First-principles data

LAK predicts that GaNbO₄ (space group P2/c) (remark: doubtful) has a mh* (harmonic average over directions) of 2.181 m_e.
PET-OMat-S (machine-learned potential) gives MgO (space group Fm-3m) a mean atomic volume of 9.6 Å3/atom. When MgO (Fm-3m) is measured, the volume is 9.35 Å³/atom (300 K, diffraction).